GFN1-xTB (tight binding) run on Pb₃Se₂Te (P3̄m1), +1.5% equibiaxial strain in (0001) finished: cell volume per atom = 27.6 Å³ per atom
PBE+D4 run on bromide of Millon's base (Hg₂NBr) (R3m) finished: cell volume per atom = 24.4 Å³ per atom
DFT (PBEsol) run on CoNiGeSi (P2₁) finished: cell volume per atom = 11.6 Å³ per atom
r2SCAN+rVV10 run on molybdomenite (lead(II) selenite) finished: cell volume per atom = 15.5 Å³ per atom [measured: volume = 15.93 Å³/atom (diffraction)]
DFT (PBEsol) run on In₃AlN₄ (R3̄m) finished: cell volume per atom = 11.5 Å³ per atom
DFT (PBEsol) run on Fe₃Mn₆GeSi₂ (P3̄m1) finished: cell volume per atom = 10.8 Å³ per atom
DFT (PBEsol) run on Ga₄PAs₂Sb (Pm), -0.5% equibiaxial strain in (100) finished: cell volume per atom = 23.3 Å³ per atom
MACE-MPA-0 (machine-learned potential) run on MnFe₅ (P3̄m1), +0.75% equibiaxial strain in (0001) finished: cell volume per atom = 11.7 Å³ per atom
PET-OMat-S (machine-learned potential) run on In₅GaN₆ (P3m1) finished: cell volume per atom = 15.4 Å³ per atom
rigid-ion Morse (force field) run on GeSi3O8 (C2/m), -1.5% biaxial strain in the (100) plane finished: cell volume per atom = 8.5 Å³ per atom
SevenNet-l3i5 (machine-learned potential) run on PtFe (Pm3̄m) (remark: not the ground state) finished: cell volume per atom = 14.4 Å³ per atom [measured: PtFe (P4/mmm): volume = 13.70 Å³/atom (diffraction)]
r2SCAN meta-GGA run on orthorhombic calcium titanium trioxide, -1% equibiaxial strain in (001) finished: cell volume per atom = 11.1 Å³ per atom [measured: unstrained CaTiO3 (Pnma): volume = 11.17 Å³/atom (298 K, diffraction)]
rSCAN run on CuAu-I-type Ga₂AsSb finished: cell volume per atom = 25.8 Å³ per atom
r2SCAN+rVV10 run on La₂TiBiO₆ (P4/mmm), at 5 GPa finished: cell volume per atom = 14.2 Å³ per atom
r2SCAN meta-GGA run on vanadium(II) oxide (VO) (Pm3̄m) finished: cell volume per atom = 9.8 Å³ per atom [measured: VO (Fm-3m): volume = 8.74 Å³/atom (diffraction)]
DFT (PBE) run on TaAlN₂ (P6̄) finished: cell volume per atom = 10.8 Å³ per atom
MACE-MPA-0 (machine-learned potential) run on Co₂PdNi (Cmmm) finished: cell volume per atom = 12.2 Å³ per atom
SevenNet-l3i5 (machine-learned potential) run on YLuAl₂O₆ (P3̄m1) finished: cell volume per atom = 11.7 Å³ per atom
MACE-MPA-0 (machine-learned potential) run on Co3Ni2Si10 (C2/m), +2.4% biaxial strain in the (001) plane finished: cell volume per atom = 13.4 Å³ per atom
r2SCAN meta-GGA run on IrCoSi4 (R-3m), at 1.5 GPa finished: cell volume per atom = 13.7 Å³ per atom
Stillinger-Weber (force field) run on Zn₂SSe (R3m), uniaxial [11̄00] strain of +2.25% finished: cell volume per atom = 21.6 Å³ per atom
PBE+U run on nickelous oxide (NiO) (R3̄m) finished: cell volume per atom = 9.5 Å³ per atom [measured: NiO (Fm-3m): volume = 9.12 Å³/atom (diffraction)]
SevenNet-l3i5 (machine-learned potential) run on hexagonal rhenium diboride (P6₃/mmc), at 3 GPa finished: cell volume per atom = 9.1 Å³ per atom [measured: ReB2 (P63/mmc) at ambient pressure: volume = 9.08 Å³/atom (diffraction)]
PET-OMat-S (machine-learned potential) run on 6H-zinc monosulfide, -4.5% equibiaxial strain in (0001) finished: cell volume per atom = 18.9 Å³ per atom [measured: unstrained ZnS (10-layer polytype, P63mc): volume = 19.76 Å³/atom (diffraction)]